Calculated properties

Crystal; Symmetry; System; Method; Remark; Result; experimental value
Pt2Bi3Sb; R-3; Al substituting for Sb, 1 in 4; DFT-PBEsol; -; density of states within about 0.4 eV of the Fermi level 0.407 states/eV per atom; -
ordered Sn₀.₁₂₅Si₀.₈₇₅; P3m1, no. 156; P replacing Si (site 1 of 7), substituted fraction x = 1/28; DFT-r2SCAN; -; substitution energy 0.27 eV; -
S4 Sn1 Ta1; P2/m, no. 10; nanosheet, 2 layers thick; rev-vdW-DF2; -; work function 6.03 eV; -
ordered Ge₁.₅Si₁.₅N₄; C2, no. 5; Ga replacing Si (site 2 of 2), substituted fraction x = 1/6; DFT-HSE06; -; "calculated widest gap near the Fermi level 3.538 eV; calculated gap between filled and empty levels 0.000 eV; net spin moment of the cell 1 μB; largest spin moment on one atom 0.084 μB"; -
ScAlN2; P-6m2; (11-20) surface, 5.2 Å film; DFT (LDA); -; electron affinity 2.86 eV; -
AlTaO₄ (aluminum orthotantalate); C2/m, no. 12; (110) slab, 7.2 Å thick film; DFT-PBE; -; "mean distance to the nearest neighbour 1.802 Å; distance between the film's outermost nuclei 6.429 Å; shortest distance between two atoms 1.736 Å"; -
TlBiTe₂ (thallium bismuth ditelluride); R3̄m, no. 166; -; DFT-r2SCAN; -; formation energy -0.36 eV/atom; -
Si5CGe4; R3m; -; DFT-r2SCAN; -; density of states within about 0.2 eV of the Fermi level 0.051 states/eV per atom; -
Mo1 Se1 Te1; P2₁/m, no. 11; nanosheet, layer number N = 1; DFT-PBE; -; work function 4.70 eV; -
Al2 Pt1 Rh1; P4/mmm, no. 123; -; PET-OMAD-S (machine-learned potential); -; volume 13.7 Å³/atom; -
Mo₂N (dimolybdenum nitride); R3̄m, no. 166; (101̄1) slab, 9.8 Å thick film; DFT-PBE; doubtful: it includes the strain energy of another functional's geometry; surface energy 2.27 J/m2; -
SnSSe; Cm; sheet, 1 layer; HSE06@PBE; -; calculated band gap 1.62 eV; SnSSe (alloy, P-3m1): band gap 1.59 eV (nanostructure, diffuse reflectance)
epsilon-Cu₃Sn(100) surface; Pmmn, no. 59; 4.3 Å thick film; DFT-PBEsol; -; surface energy 1.09 J/m2; -
Ge5Sn; P3m1; -; DFT-PBEsol; doubtful; density of states within about 0.2 eV of the Fermi level 0.054 states/eV per atom; -
CoAg; R-3m; -; DFT-r2SCAN; -; "density of states within about 0.4 eV of the Fermi level 0.602 states/eV per atom; spin polarisation near the Fermi level -56.38 %; largest spin moment on one atom 2.011 μB"; -
β-lithium metagallate(010) surface; -; 9.6 Å thick film; MACE-MPA-0+D3(BJ) (machine-learned potential); -; surface energy 1.53 J/m2; -